DFT results

Task: estimate the r2SCAN result for FeAsSe (P21/c).
Answer: V/N 16.3 Å^3/atom

Task: estimate the PBEsol result for monoclinic Bi$_{5}$Re$_{2}$O$_{12}$ (No. 12).
Answer: V/N 14.4 Å^3/atom

Q: What does r2SCAN+D4 give for orthorhombic IrTeBr (No. 59)?
A: The V/N is 25.6 Å^3/atom.

Q: What does r2SCAN give for MnCoNiAs (P4/nmm)?
A: The V/N is 12.2 Å^3/atom.

Task: estimate the vdW-DF-cx result for rhombohedral MgPdBr$_{6}$ (No. 146).
Answer: V/N 27.4 Å^3/atom

Q: What does r2SCAN give for Ni4BeAs (P4/nmm)?
A: The V/N is 10.4 Å^3/atom.

Q: What does PBE give for Zr2CoRhBi2 (I-42d)?
A: The V/N is 21.2 Å^3/atom.

Task: estimate the r2SCAN result for trigonal La$_{4}$C (No. 157).
Answer: V/N 31.4 Å^3/atom

Q: What does r2SCAN+D4 give for triclinic S$_{2}$O$_{3}$Cl$_{4}$ (No. 1) (non-spin-polarized)?
A: The V/N is 21.4 Å^3/atom.

Q: What does r2SCAN+rVV10 give for In2TeS (R3m)?
A: The V/N is 31.6 Å^3/atom.

Q: What does r2SCAN+U give for monoclinic Cs$_{2}$MnO$_{3}$ (No. 15)?
A: The V/N is 19.8 Å^3/atom.

Q: What does r2SCAN give for monoclinic Fe$_{7}$As (No. 12)?
A: The V/N is 12.0 Å^3/atom.

Q: What does r2SCAN give for orthorhombic K$_{2}$NaLaAs$_{2}$ (No. 72)?
A: The V/N is 34.7 Å^3/atom.

Task: estimate the r2SCAN result for Ba2CdAlSi2 (Pmm2).
Answer: V/N 29.0 Å^3/atom

Task: estimate the PBE result for monoclinic NaLa$_{2}$SbO$_{6}$ (No. 14).
Answer: V/N 14.3 Å^3/atom

Q: What does PBE give for orthorhombic HfPd (No. 63)?
A: The V/N is 18.8 Å^3/atom.

Task: estimate the PBE result for ζ-Nb$_{4}$C$_{3}$.
Answer: V/N 12.5 Å^3/atom

Q: What does r2SCAN give for ZrGa (R-3m)?
A: The V/N is 18.5 Å^3/atom.
When ZrGa (I41/amd) is measured, the volume is 19.20 Å³/atom (diffraction).

Q: What does r2SCAN give for rhombohedral InAsO$_{3}$ (No. 160)?
A: The V/N is 15.6 Å^3/atom.

Task: estimate the r2SCAN result for tetragonal CuO (No. 131).
Answer: V/N 10.8 Å^3/atom
Experimentally, CuO (C2/c) has a volume of 9.85 Å³/atom (diffraction).

Task: estimate the r2SCAN result for tetragonal YCo$_{4}$B$_{4}$ (No. 137).
Answer: V/N 9.6 Å^3/atom

Q: What does r2SCAN give for RbLi2YF6 (C2/m)?
A: The V/N is 12.6 Å^3/atom.

Q: What does optB86b-vdW give for monoclinic BaSb$_{2}$ (No. 11)?
A: The V/N is 34.6 Å^3/atom.

Task: estimate the PBEsol result for monoclinic Tl$_{2}$Hg$_{2}$CdTe$_{4}$ (No. 9).
Answer: V/N 31.4 Å^3/atom

Q: What does r2SCAN give for monoclinic MnTaO$_{2}$N (No. 9)?
A: The V/N is 11.5 Å^3/atom.

Q: What does PBEsol give for alpha-AgVO$_{3}$ (No. 15)?
A: The V/N is 14.3 Å^3/atom.
Experiment gives AgVO3 (C2/c) a volume of 14.08 Å³/atom (diffraction).

Q: What does r2SCAN give for orthorhombic LuFeB$_{4}$ (No. 65)?
A: The V/N is 9.1 Å^3/atom.

Task: estimate the r2SCAN+U result for orthorhombic MnUO$_{4}$ (No. 74).
Answer: V/N 13.1 Å^3/atom
In experiments on it, the volume is 13.06 Å³/atom (diffraction).

Q: What does r2SCAN+rVV10 give for tetragonal PaSnSb (No. 129)?
A: The V/N is 26.8 Å^3/atom.

Q: What does PBE give for tetragonal NaBa$_{2}$BrF$_{4}$ (No. 123)?
A: The V/N is 23.4 Å^3/atom.

Q: What does r2SCAN+rVV10 give for Pb2ScSbO6 (R3)?
A: The V/N is 13.3 Å^3/atom.

Task: estimate the r2SCAN+U+rVV10 result for Rb2CoCl4 (Pnma).
Answer: V/N 29.3 Å^3/atom
In the lab, it shows a volume of 30.68 Å³/atom (diffraction).